First-principles data

monoclinic In2SSe2 in #8 by SevenNet-0 (machine-learned potential) => bulk modulus 16 GPa
trigonal Ca2AsH in #164 by r²SCAN (remark: doubtful) => harmonic average of the effective mass of holes over crystal directions 0.866 m₀
L21 TiMnCo2 by GGA-PBEsol => net spin moment 1.22 μB/atom
NbFe2Ni in P4/mmm, at 2.5 GPa by r²SCAN => a 3.654 angstrom, lattice parameter c 3.711 angstrom, density ρ 8.825 g/cm3, average nearest-neighbor distance 2.583 angstrom, mean distance d_avg of the 12 nearest atoms from the Nb site 2.597 angstrom
rhombohedral Hg3S2Se in #160 by PET-OMat-S (machine-learned potential) => elastic constant C44 13.84 GPa, νH 0.341, longitudinal acoustic velocity (polycrystalline average) 3.030 km/s, transverse elastic wave velocity in the polycrystal 1.487 km/s, elastic Debye temperature θD 163.2 K
trigonal Cu2Mg2Ca3As4 in #164 by HSE => E_f -1.00 eV per atom
GeSiC2 in P-6m2, +1% uniaxial strain along [11-20] by rev-vdW-DF2 (remark: without LO-TO splitting) => highest-frequency Γ mode without LO–TO splitting 904 cm^-1
tetragonal In2Pb3O5Se in #123 by mTASK => electron effective mass 0.23 m₀
rhombohedral mercuric fluorosilicate in #148 by HSE03 => calculated Eg 5.02 eV
monoclinic Al2Ga2Te3S3 in #8 by vdW-DF3-opt2 => volume 24.2 Å^3/atom
monoclinic Cd2CaCs2Se4 in #12, (010) biaxial strain, ε = -3% by PET-OMAD-S (machine-learned potential) => volume 29.6 Å^3/atom
hexagonal Ge3P4 in #176 by r²SCAN => volume 23.6 Å^3/atom
trigonal Zn6SSe5 in #156 by r2SCAN+D3(BJ) => volume 21.9 Å^3/atom
tetragonal Ga2ZnMgSr in #119, at 2 gigapascals by r²SCAN => density of states within about 0.2 eV of the Fermi energy 0.384 states/eV per atom
AlB2-type HfB2 in P6/mmm, +0.75% biaxial strain in the (10-10) plane by GGA-PBEsol => density of states within about 0.2 eV of the Fermi energy 0.094 states/eV per atom, E_strained − E_unstrained 2.122 meV/atom, average of the two in-plane principal stresses (tension taken as positive) 4.748 GPa
hexagonal AlCu2Ca in #194 by HSE => E_f -0.25 eV per atom
cubic PtCr2 in #227 by GGA-PBEsol => density of states within about 0.2 eV of the Fermi energy 1.113 states/eV per atom, Hill shear modulus 81.43 GPa, Young's modulus E in the Hill approximation 222.5 GPa, elastic constant C11 418.8 GPa, elastic constant C12 207.1 GPa, elastic constant C44 68.25 GPa
monoclinic PbSn2GeSe2Te2 in #6, (001) biaxial strain, ε = -1.6% by HSE => calculated minimum direct energy gap 0.646 eV
BeZn5S4Te2 in P3m1 by PET-MAD-S 1.6 (machine-learned potential) => E_f -0.82 eV per atom
monoclinic Li3H3I2ClBr3 in #8, (001) biaxial strain, ε = +1% by TASK => calculated minimum direct energy gap 5.462 eV
trigonal Al8LaSc3 in #156 by GGA-PBEsol => intrinsic resistivity at 300 K 35.4 uOhm cm
trigonal Al3Ru2 in #164 by r²SCAN => volume 15.3 Å^3/atom
hexagonal In3Ti4 in #191 by SevenNet-0 (machine-learned potential) => wavenumber of the lowest-lying optical phonon at the Brillouin zone centre (negative if imaginary) 59.54 cm^-1
tetragonal Cu3Mg2Ca in #123 by r2SCAN+SOC => volume 17.4 Å^3/atom
rhombohedral Al3In5Sb8 in #160 by GGA-PBEsol => E_f -0.08 eV per atom
ferroelectric LN in #161 by HISS => calculated minimum direct energy gap 5.885 eV [experiment: smallest direct gap 4.12 eV (optical absorption)]
rhombohedral MgBaTe2 in #160 by HSE (remark: doubtful: it includes the strain energy of another functional's geometry) => E_f -1.41 eV per atom
monoclinic Al2CaSrSi2O8F2 in #5 by HSE => calculated Eg 7.15 eV
monoclinic La3Ca3AsP2S3 in #8 by HSE => E_f -1.98 eV per atom
rhombohedral GeSi6C in #160, [1-100] axis strained uniaxially by +2.4% by HSEsol => E_strained − E_unstrained 5.337 meV/atom, tension-positive uniaxial stress 4.017 GPa
monoclinic Sn2Pb2SeSTe2 in #6 by LDA => volume 28.1 Å^3/atom
tetragonal Al2NaLiS4 in #82 by revTPSS => volume 21.5 Å^3/atom